First-principles data

Formula & Space group & Case & Theory & Remark & ω$_{max}$(Γ) [cm-1] & expt. \\
\hline
Ag1 Se2 Y1 & C2/m, No. 12 & biaxially strained by +1% in the (010) plane, cell otherwise fixed & r²SCAN & without LO-TO splitting & 199 & - \\
O2 Pb1 V1 & R$\bar{3}$m, No. 166 & uniaxial strain ε = +3% along [1$\bar{1}$00] & CHGNet 0.3.0 (machine-learned potential) & without LO-TO splitting & 495 & - \\
wurtzite MgTe & P63mc & - & r²SCAN & without LO-TO splitting & 267 & - \\
Pb1 Ti2 Zn1 & P4/mmm, No. 123 & - & GGA-PBEsol & without LO-TO splitting & 278 & - \\
2H-WSe$_2$ & - & (0001) biaxial strain, ε = +1.5% & r²SCAN+D3(BJ) & without LO-TO splitting & 306 & unstrained WSe2 (P63/mmc): highest zone-centre phonon = 310 cm⁻¹ (resonant Raman scattering) \\
ferroelectric orthorhombic ZrO$_2$ & - & - & GGA-PBEsol & without LO-TO splitting & 711 & ZrO2 (monoclinic, P21/c): highest zone-centre phonon = 753 cm⁻¹ (powder, Raman spectroscopy) \\
I6 In2 Na1 Y1 & R3, No. 146 & - & GGA-PBEsol & without LO-TO splitting & 158 & - \\
wolframite-type NiMoO$_4$ & - & uniaxial strain ε = +1.2% along [100] & r²SCAN & not the ground state; without LO-TO splitting & 836 & unstrained NiMoO4 (P2/c): highest zone-centre phonon = 852 cm⁻¹ (polycrystal, 295 K, Raman spectroscopy) \\
ordered Hf$_{0.5}$Zr$_{0.5}$O$_2$ & P$\bar{4}$m2, No. 115 & sheared by +1.5% between the [001] and [110] axes & r²SCAN & without LO-TO splitting & 667 & - \\
Al2 Rh1 Ti1 & P4/mmm, No. 123 & - & r²SCAN & without LO-TO splitting & 360 & - \\
Ge1 Hf2 & I4/mcm, No. 140 & (001) biaxial strain, ε = -3% & r²SCAN & without LO-TO splitting & 258 & - \\
CaLaAgTe3 & P21/m & - & r²SCAN & without LO-TO splitting & 187 & - \\
wolframite-type InVO$_4$ & P2/c, No. 13 & (100) biaxial strain, ε = -0.75% & GGA-PBEsol & without LO-TO splitting & 809 & unstrained InVO4 (Cmcm): highest zone-centre phonon = 918 cm⁻¹ (Raman) \\
As3 Cu1 Ti2 & P$\bar{4}$m2, No. 115 & - & GGA-PBEsol & without LO-TO splitting & 296 & - \\
Al1 As2 Ga2 P1 & Cm, No. 8 & - & GGA-PBEsol & without LO-TO splitting & 415 & - \\
In2N & P63mc & - & PET-OMAD-S (machine-learned potential) & without LO-TO splitting & 256 & - \\
AgAlS2 & P3m1 & +3% biaxial strain in the (0001) plane & r²SCAN & without LO-TO splitting & 418 & - \\
F1 S1 Y1 & P$\bar{6}$m2, No. 187 & - & GGA-PBEsol & without LO-TO splitting & 391 & - \\
As3 B1 Ga3 N1 & Amm2, No. 38 & - & r²SCAN & without LO-TO splitting & 675 & - \\
AlNiCu & Imma & - & GGA-PBEsol & without LO-TO splitting & 422 & - \\
Al1 Mn1 Sn1 & Pnma, No. 62 & (001) biaxial strain, ε = -1.6% & PET-OMat-S (machine-learned potential) & without LO-TO splitting & 344 & - \\
ordered In$_{0.75}$Al$_{0.25}$P & R3m, No. 160 & sheared by +2.25% between the [11$\bar{2}$0] and [0001] axes & r²SCAN & without LO-TO splitting & 437 & - \\
Au3 Mo1 Zn2 & P4/mmm, No. 123 & - & PET-OMat-S (machine-learned potential) & without LO-TO splitting & 179 & - \\
rock-salt TaC & - & (110) biaxial strain, ε = -1.5% & r²SCAN & without LO-TO splitting & 591 & - \\